First-principles data

| formula | symmetry | system | experiment | theory | result |
|---|---|---|---|---|---|
| Sr2Sb2O7 | Imma | - | - | r2SCAN | ε_∞ (r2SCAN) 3.70 |
| ordered InAs0.25P0.75 | #215 | S in an interstitial position | - | the study of a defect in HSE06 (with r²SCAN+rVV10's lattice and size correction) | HSE06 donor ionization energy 0.81 eV; min(E_T − E_V, E_C − E_T) for the deepest defect level in HSE06 0.33 eV |
| Nb4VZnSb2 (niobium vanadium zinc antimonide) | #140 | (101) slab | - | r2SCAN | surface energy σ 1.77 J m⁻² |
| zirconium silicon telluride | #129 | - | density = 6.309 g/cm³ (tetragonal, X-ray density from lattice parameters) | r2SCAN | crystallographic density D_x 5.87 g cm⁻³; energy relative to the most stable decomposition products -37 meV/atom; cohesive energy per atom 5.11 eV atom⁻¹; N(E_F) 0.23 per eV per atom |
| CdRh2O4 (cadmium rhodium oxide) | #227 | - | - | r2SCAN | E_f -1.06 eV atom⁻¹ |
| Pb6SiO8 | P63mc | - | - | HSE06 | calculated energy gap 3.34 eV |
| MgC20N2F28 | #2 | Cu incorporated on the Mg sublattice | - | the study of a defect (r²SCAN+rVV10, against HSE06's band edges) | defect formation energy at mid-gap under the most favorable growth conditions -2.45 eV |
| Nd-Au-Bi compound Nd3Au3Bi4 | #220 | (100) slab | - | r²SCAN+rVV10 | surface energy σ 1.10 J m⁻² |
| AlVO3 | R-3 | (11-23) surface | - | r2SCAN | surface energy σ 1.71 J m⁻² |
| Cr2V4O13 (chromium vanadium oxide) | #14 | - | - | r²SCAN+U | maximum local magnetic moment 2.35 μB; J_s 0.00 T; energy advantage of parallel spin alignment over the best alternative arrangement -1 meV per magnetic atom |
| δ-Ni2Al3 | P-3m1 | (01-11) surface, no spin | - | r2SCAN | surface energy σ 1.84 J m⁻² |
| Gd3InO6 | Ia-3 | - | - | HSE06 | calculated energy gap 3.64 eV |
| Ni-Pt-Zn compound NiPt4Zn3 | #139 | - | - | r2SCAN | E_f -0.50 eV atom⁻¹ |
| Hg2CuBSe4 | #82 | - | - | HSE06 | calculated energy gap 0.75 eV |
| Pt3Ge2 (platinum germanide) | #63 | (110) slab | - | the study of adsorption in HSE06+D4 (starting from r²SCAN's structures) | H adsorption energy (HSE06+D4) -0.42 eV; ΔE_ads(CO) at the HSE06-D4 level -1.14 eV; HSE06-D4 adsorption energy of H relative to that of CO 0.72 eV |
| Zr15O32Te | #1 | - | - | r2SCAN | crystallographic density D_x 5.82 g cm⁻³; energy relative to the most stable decomposition products 14 meV/atom; cohesive energy per atom 7.28 eV atom⁻¹ |
| (10-2) LiCrPO4F surface | #2 | on: anion | - | r²SCAN+U | energy of adsorption E_ad of H bound to an anion -0.60 eV |
| RuThAsN | #129 | - | - | r2SCAN | elongation of the equilibrium crystal habit 1; equilibrium crystal shape (ECS) flatness 1.45; relative area of the most exposed facet family in the Wulff construction 31 %; weighted surface energy of the Wulff shape 1.44 J m⁻²; formation energy at a particle size of 5 nm -1.135 eV atom⁻¹; sphericity of the equilibrium crystal shape 0.93 |
| Tl2ZrB2O6 | #166 | - | - | r²SCAN+rVV10 | crystallographic density D_x 6.67 g cm⁻³; energy relative to the most stable decomposition products -3 meV/atom; cohesive energy per atom 6.12 eV atom⁻¹ |
| CrB-type niobium monoboride | - | - | - | r²SCAN+rVV10 | elongation of the equilibrium crystal habit 1.03; equilibrium crystal shape (ECS) flatness 1.05; relative area of the most exposed facet family in the Wulff construction 35 %; weighted surface energy of the Wulff shape 3.642 J m⁻²; formation energy at a particle size of 5 nm -0.540 eV atom⁻¹; sphericity of the equilibrium crystal shape 0.95 |
| La4Sn5Si2 (lanthanum tin silicide) | #10 | (100) slab | - | r2SCAN | workfunction 4.15 eV |
| CsTe2O6 | #166 | - | volume = 15.55 Å³/atom (298 K, diffraction) | HSE06 | cell volume per atom 15.7 Å³/atom |
| PbZn15Ge16As8P24 | #1 | - | - | r²SCANh | E_f -0.24 eV atom⁻¹ |
| MnRh16Pt7 | Cm | (010) surface | - | r2SCAN | surface energy σ 2.44 J m⁻² |